PBEsol predicts that C5 Ge11 (No. 156) (remark: without LO-TO splitting) has a top zone-centre optical mode of 1220 cm^-1. PBEsol predicts that CrB-type MoB (+1.2% biaxial strain in the (100) plane) (remark: without LO-TO splitting) has a top zone-centre optical mode of 675 cm^-1. HSE06 gives HfNb2Si2C5 (P3m1) (remark: without LO-TO splitting) a top zone-centre optical mode of 797 cm^-1. SevenNet-0 (machine-learned potential) gives F6 Mo1 Zn1 (No. 148) (remark: without LO-TO splitting) a top zone-centre optical mode of 588 cm^-1. PBEsol predicts that NbNiPt (C2/c) (+4.5% biaxial strain in the (001) plane) (remark: without LO-TO splitting) has a top zone-centre optical mode of 269 cm^-1. PET-MAD-S 1.6 (machine-learned potential) predicts that Mo3Ag2Cu3 (Amm2) (remark: without LO-TO splitting) has a top zone-centre optical mode of 287 cm^-1. PET-OMAD-S (machine-learned potential) predicts that As4 Ir4 Se3 Te1 (No. 146) (remark: without LO-TO splitting) has a top zone-centre optical mode of 267 cm^-1. PET-MAD-S 1.6+D3(BJ) (machine-learned potential) predicts that Na1 Pb1 Sb1 (No. 186) (remark: without LO-TO splitting) has a top zone-centre optical mode of 162 cm^-1. r2SCAN gives K1 Li2 Rb1 Se2 (No. 99) (-3% biaxial strain in the (110) plane) (remark: without LO-TO splitting) a top zone-centre optical mode of 375 cm^-1. r²SCAN+D3(BJ) predicts that 3R-GaSe (+2% uniaxial strain along [1-100]) (remark: without LO-TO splitting) has a top zone-centre optical mode of 307 cm^-1. In the lab, unstrained GaSe (γ, R3m) shows a highest zone-centre phonon of 307.4 cm⁻¹ (single crystal, 298 K, A1 mode, Raman scattering). PBEsol gives Hg1 Pb1 S2 (No. 8) (remark: without LO-TO splitting) a top zone-centre optical mode of 285 cm^-1. r²SCAN+D3(BJ) gives Ga5 In3 S3 Se5 (No. 156) (-0.75% biaxial strain in the (0001) plane) (remark: without LO-TO splitting) a top zone-centre optical mode of 325 cm^-1. PBEsol predicts that Mo8 Pd1 (No. 139) (remark: without LO-TO splitting) has a top zone-centre optical mode of 264 cm^-1. HSE06 gives Ge2 P3 Sb1 Zn2 (No. 5) (-1.2% uniaxial strain along [010]) (remark: without LO-TO splitting) a top zone-centre optical mode of 383 cm^-1. MACE-MPA-0 (machine-learned potential) predicts that Ba1 Bi1 O6 Pt1 (No. 149) (+1% uniaxial strain along [11-20]) (remark: without LO-TO splitting) has a top zone-centre optical mode of 564 cm^-1. r²SCAN+D3(BJ) gives TaS2 (P-3m1) (on the lattice of TaSe2) (remark: without LO-TO splitting) a top zone-centre optical mode of 357 cm^-1. In the lab, unstrained TaS2 (2H, P63/mmc) shows a highest zone-centre phonon of 400 cm⁻¹ (Raman spectroscopy).